formula, space group, system, measured, theory, compression modulus [GPa]
tetragonal INaSiSr2, P4mm, -, -, vdW-DF-C09, 20
copper aluminate spinel, -, -, -, CHGNet 0.3.0 (machine-learned potential), 187
orthorhombic AlGeV, Fdd2, -, -, SevenNet-l3i5 (machine-learned potential), 144
bcc niobium metal, -, -, bulk modulus 170 GPa, GGA-PBEsol, 184
trigonal AlGaN2, P3m1, at the lattice parameters of InAlN2, -, GGA-PBE, 81
elpasolite CrF6KRb2, -, at the lattice parameters of Rb2AgCrF6, -, GGA-PBE, 52
cubic niobium monocarbide, Fm-3m, at the lattice parameters of VC, "unstrained NbC (NaCl type, Fm-3m): bulk modulus 311 GPa", SevenNet-0 (machine-learned potential), 615
cubic yttrium monophosphide, Fm-3m, -, -, rev-vdW-DF2, 90
LiMgF2, P4/mmm, at 10 GPa, -, PET-OMAD-S (machine-learned potential), 82
rhombohedral Hf4N5Ti, R-3m, -, -, SevenNet-l3i5 (machine-learned potential), 260
orthorhombic zirconium(IV) sulfide, Pca21, -, "ZrS2 (P-3m1): bulk modulus 32.7 GPa (powder, synchrotron XRD without pressure medium)", GGA-PBEsol, 93
trigonal C2Hf2NZr, P3m1, -, -, PET-MAD-S 1.6 (machine-learned potential), 227